r2SCAN meta-GGA run on strontium fluoride (SrF2) [Pnma, orthorhombic] finished: electronic contribution to the dielectric constant from r2SCAN = 2.32; vs lab value: SrF2 (Fm-3m): electronic permittivity = 2.07 (on a single crystal)
r2SCAN meta-GGA run on Nb4Al [I4/mmm, tetragonal], (001) facet finished: surface energy σ = 2.16 J m⁻²
r2SCAN meta-GGA run on NpIrPtGaSi [Cmme, orthorhombic] finished: volume = 17.9 Å³ per atom
r²SCAN+D4 run on C2H11P2O2N [P1, triclinic] finished: E_f = -0.45 eV atom⁻¹
spin-polarised G₀W₀@HSE06 run on manganese silicon nitride (MnSiN2) [Pna21, orthorhombic], start: HSE06 finished: onset of empty d states above E_C in HSE06-based G0W0 = 0.51 eV
r2SCAN meta-GGA run on TmMn6Fe6 [Cm, monoclinic] finished: crystal density = 7.69 g/cm3, E_compound − E_competing phases = 60 meV/atom, DOS at E_F = 0.78 per eV per atom
r2SCAN meta-GGA run on EuIrCu [Imma, orthorhombic] finished: maximum atomic magnetic moment μ_max = 6.77 μB, saturation magnetization = 1.49 T, magnitude of the spin polarization at the Fermi level = 30 %, energy by which FM order is favored over the best competing order = 45 meV per magnetic atom
r²SCAN+U run on Sr2FeRuO6 [Fm-3m, cubic] finished: net spin moment = 0.00 μ_B/atom